DFT results

crystal  space group  case  method  remark  result  measured
GaLaSrO4 (100) surface  I4mm, no. 107  thickness t = 5.8 Å  HSE12  -  electron affinity χ 1.43 eV  -
ordered Mg0.25Cd0.5Zn0.25O  P1, no. 1  neutral Zn-site vacancy, 32-atom host supercell  r²SCAN  -  average outward displacement of the defect's nearest neighbors 0.274 Å; maximum host-atom displacement 0.347 Å  -
Zn2Au4Ce  I4/mmm, no. 139  -  GGA-PBEsol  -  length of lattice vector a 6.905 Å; c-axis lattice parameter 5.277 Å; crystal density 13.97 g/cm³; average distance from each atom to its closest neighbor 2.743 Å; avg. distance from Zn to its 10 NNs 2.783 Å  a = 6.996, c = 5.312 Å (single crystal, single-crystal X-ray diffraction)
Ni4HfMg3 (110) surface  P4/mmm, no. 123  thickness t = 10.9 Å  GAM  doubtful: it includes the strain energy of another functional's geometry  surface energy per unit area 1.64 J m-2  -
PdRb2Br4Cl2 (101) surface  I4/mmm, no. 139  thickness t = 11.8 Å  HSE  -  computed E_gap 1.81 eV  -
InCu  P63/mmc, no. 194  substitutional Ge on the In site, 1 out of 12  r2SCAN+D3(BJ)+SOC  doubtful: the cells may differ in a second way, such as a distortion that only some of them made, so their differences needn't come from the stated change  near-Fermi-level density of states (DOS, window half-width ≈ 0.4 eV) 0.304 states/eV per atom  -
PdSc3O  -  slab model of the (100) surface, thickness ≈ 9 Å, indices referred to the ordered cell  HSEsol+SOC  -  computed E_gap 0.00 eV  -
IrWHf2O8 (010) surface  Cmm2, no. 35  thickness t = 10.2 Å  HSE  -  near-Fermi-level density of states (DOS, window half-width ≈ 0.2 eV) 0.157 states/eV per atom  -
Al2B4N5P  R3  sheet, 1 layer  TASK  doubtful  VBM depth below vacuum 5.39 eV  -
PdKRbC2  P3m1, no. 156  substitutional N on the C site (site 2 of 2), 1 out of 12  GGA-PBEsol  -  computed largest gap near EF 1.230 eV; computed HOMO-LUMO energy gap ΔEHL 0.000 eV  -
BaPdAs  P-6m2  -  r²SCAN  -  length of lattice vector a 4.356 Å; c-axis lattice parameter 4.786 Å; crystal density 6.728 g/cm³; average distance from each atom to its closest neighbor 2.834 Å; minimum atomic pair distance r_min 2.515 Å  -
Hf2Y2N3  C2/m, no. 12  neutral Y-site vacancy, 35-atom cell, chemical potentials of the pure elements  GGA-PBEsol  -  ΔEf 4.21 eV  -